Simulation summary

Ti4PbC3 [R-3m, #166] by r2SCAN => volume 12.8 Å³ per atom
Er6MnBi2 [P-62m, #189] by r2SCAN => volume 27.8 Å³ per atom
Sc3CO2 [Immm, #71] by r2SCAN => volume 11.6 Å³ per atom
Sc4SnS2 [Cmcm, #63] by r2SCAN => volume 20.5 Å³ per atom
zinc-blende CdS [F-43m, #216] by r2SCAN+rVV10 => volume 25.0 Å³ per atom [measured: volume 24.81 Å³/atom (diffraction)]
ZrWN2 [Pnma] by r2SCAN => volume 11.1 Å³ per atom
BaThSb2 [R-3m] by r2SCAN => volume 38.1 Å³ per atom
glaserite-type K3Na(SeO4)2 [P-3m1] by r2SCAN => volume 15.8 Å³ per atom [measured: volume 16.29 Å³/atom (diffraction)]
Hf3Co4Ge2Si2 [Immm, #71] by r2SCAN => volume 14.1 Å³ per atom
LiLa2FeO6 [R-3, #148] by r2SCAN+U => volume 11.3 Å³ per atom
BaGa2SiS6 [P1, #1] by HSE06 => volume 23.5 Å³ per atom
In2AlAs3 [I-4m2, #119] by r2SCAN => volume 26.4 Å³ per atom
pyrochlore Sc2Ge2O7 by r2SCAN => volume 10.1 Å³ per atom
MnV2O4 [I4_1/amd, #141] by r2SCAN => volume 10.9 Å³ per atom [measured: MnV2O4 (Fd-3m): volume 11.04 Å³/atom (diffraction)]
Ta4AlC3 MAX phase by OFR2 => volume 12.7 Å³ per atom [measured: volume 12.64 Å³/atom (293 K, diffraction)]
Lu2BeSi [P2_1/m, #11], non-spin-polarized by r2SCAN => volume 19.6 Å³ per atom
Ba2GaGeN [P2_1/m, #11] by r2SCAN => volume 27.0 Å³ per atom [measured: volume 26.90 Å³/atom (diffraction)]
Ag4TeS5 [I4/m, #87] by r2SCAN => volume 19.4 Å³ per atom
Zr4Ir [I4/m] by r2SCAN => volume 20.8 Å³ per atom
Y5GeSe4 [I4/m, #87] by r2SCAN => volume 24.3 Å³ per atom
CsCa(NO2)3 [R3, #146] by r2SCAN => volume 15.4 Å³ per atom
Ti4Co4Ge7 [I4/mmm, #139] by r2SCAN => volume 13.7 Å³ per atom
WSeS [P-3m1] by vdW-DF3-opt2 => volume 19.1 Å³ per atom
Hf2GaSb3 [P-4m2, #115] by rev-vdW-DF2 => volume 22.1 Å³ per atom
Ti3CS [Cmcm, #63] by r2SCAN => volume 12.9 Å³ per atom
Au7Tl2 [R-3m] by r2SCAN => volume 21.2 Å³ per atom
Zr2Ti2N3 [R-3m] by r2SCAN => volume 12.3 Å³ per atom
CuCdGaS3 [Cm] by r2SCAN+rVV10 => volume 20.4 Å³ per atom
anti-Ruddlesden-Popper Sr4P2O [I4/mmm, #139] by r2SCAN => volume 26.4 Å³ per atom
GdPdZn [Pnma, #62] by r2SCAN => volume 19.8 Å³ per atom
Al2PN [I-42d] by r2SCAN => volume 14.7 Å³ per atom
BaAg2Se2 [P-3m1, #164] by r2SCAN+rVV10 => volume 26.2 Å³ per atom